Calculated properties

Calculations on Pb substituting for Ga in CuGaO2 in Pna21 (1 in 8) with PBEsol yield a calculated largest energy gap near the Fermi level of 0.477 eV and a calculated E_gap (HOMO-LUMO) of 0.035 eV. Measurements on undoped CuGaO2 (Pna21) find a band gap of 1.47 eV (powder, diffuse reflectance absorption edge).
With HSE06, we obtain for a neutral In interstitial in BaInCrF6 in P3m1 (54-atom cell) a calculated largest energy gap near the Fermi level of 2.646 eV, a calculated E_gap (HOMO-LUMO) of 2.646 eV, a net spin magnetic moment per cell of 19 Bohr magnetons and a max. atomic spin moment ms of 3.601 Bohr magnetons.
With mBEEF, we obtain for a mercury substitutional on gallium (site 1 of 2) in monoclinic Ga₄SrO₇ in C2/c (1 in 8) a calculated largest energy gap near the Fermi level of 2.332 eV and a calculated E_gap (HOMO-LUMO) of 0.499 eV.
With r2SCAN+D3(BJ), we obtain for orthorhombic Ga₅InP₆ in Pmm2 a calculated largest energy gap near the Fermi level of 1.752 eV and a calculated E_gap (HOMO-LUMO) of 1.752 eV.